When zinc sulfide (P3m1, No. 156) is calculated with PBEsol+D3, the computed band gap is 2.3 eV. Experiment gives ZnS (phase not stated) a band gap of 3.7 eV (0 K).

We ran HSE06 on Cd2S2Se3Zn3 (Imm2, No. 44) and found that its computed band gap is 2.0 eV.

We ran HISS+SOC on Hg2Pb2TeSe3 (Fmm2) and found that its computed band gap is 0.7 eV.

We ran LDA on Al3C4Si2Ti3 (P-3m1, No. 164) and found that its computed band gap is 0.0 eV.

We ran HSE06 on lithium phosphide (Pm-3n, No. 223) and found that its computed band gap is 1.8 eV.

When Ga3SiY6Zn2 (I4mm, No. 107) (in the Mg2Y6Ga3Si lattice) is calculated with PBEsol, the computed band gap is 0.0 eV.

We ran r2SCAN+rVV10 on Pb2Sn2Se2STe (Pmmm) and found that its computed band gap is 0.0 eV.

When Rb2TiCl6 (P-3m1) is calculated with MGGAC, the computed band gap is 2.7 eV.

When S3Te (R-3c, No. 167) is calculated with r²SCAN, the computed band gap is 0.0 eV.

When BaK2Mo2O8 (R-3m, No. 166) (uniaxial [1-100] strain of -1%) is calculated with r2SCAN0, the computed band gap is 7.0 eV.

We ran r2SCAN+rVV10 on IrLa2Ni2 (Immm, No. 71) and found that its computed band gap is 0.0 eV.

When In4N2PAs (Pm) is calculated with LDA, the computed band gap is 0.0 eV.

When GeSi2 (P-3m1, No. 164) ((0001)-plane biaxial strain: +3%, cell clamped out of plane) is calculated with GW (G₀W₀@LDA), the computed band gap is 0.7 eV.

When Zr3MoAu2 (P4/mmm) is calculated with PBEsol+DMFT, the computed band gap is 0.0 eV.

When Pt5Ta (C2/m, No. 12) ((001)-plane biaxial strain: +3%, cell clamped out of plane) is calculated with LDA, the computed band gap is 0.0 eV.

We ran DD-r2SCANH on strontium aluminate (Pnma, No. 62) (at 5 GPa) and found that its computed band gap is 7.8 eV. As measured, SrAl2O4 (P21) at ambient pressure has an optical gap of 6.5 eV (onset of fundamental absorption in VUV spectra).

When SrEuIr4Ge4 (Cmmm) is calculated with HISS, the computed band gap is 0.0 eV.

When CNTaV3 (Imm2, No. 44) is calculated with HSEsol+SOC, the computed band gap is 0.0 eV.

We ran LDA on CLa2 (P4/mmm, No. 123) and found that its computed band gap is 0.0 eV.

We ran GW (G₀W₀@r2SCAN) on Br6CdK2Sn (R3, No. 146) and found that its computed band gap is 3.2 eV.

We ran DSH on FMg2N (I41/amd, No. 141) and found that its computed band gap is 4.7 eV.

We ran HSE06 on Cd2Mg2S3Se (R3m, No. 160) and found that its computed band gap is 2.8 eV.

When MgN2Zr (Pnma, No. 62) is calculated with TASK, the computed band gap is 2.2 eV.

We ran HSE06 on AlAu2Zr (Immm, No. 71) and found that its computed band gap is 0.0 eV.

We ran B1WC on lead(II) oxide (Imm2, No. 44) and found that its computed band gap is 2.1 eV. Experiment gives PbO (phase not stated) a band gap of 2.0 eV.

We ran DD-r2SCANH on CsF6NaSe (P312, No. 149) (-1% equibiaxial strain in (0001)) and found that its computed band gap is 8.6 eV.

When CoLaNiP2 (I-4m2, No. 119) (+2% equibiaxial strain in (001)) is calculated with HSE06, the computed band gap is 0.0 eV.

When C2SiTi2W (P-6m2, No. 187) is calculated with HSE06, the computed band gap is 0.0 eV.

When gold(I) cyanide (R3m, No. 160) is calculated with r2SCAN+D3(BJ)-ATM, the computed band gap is 3.3 eV.

When GeLi2SnTe4 (Fmm2, No. 42) is calculated with PBEsol (remark: doubtful: it relaxed to a cell whose proportions differ from the given one's by over 8%), the computed band gap is 0.0 eV.

When AuCuHfZn (F-43m, No. 216) is calculated with WC, the computed band gap is 0.0 eV.

When CsAcSeTe (R3m) (-2.4% uniaxial strain along [0001]) is calculated with PBEsol, the computed band gap is 1.9 eV.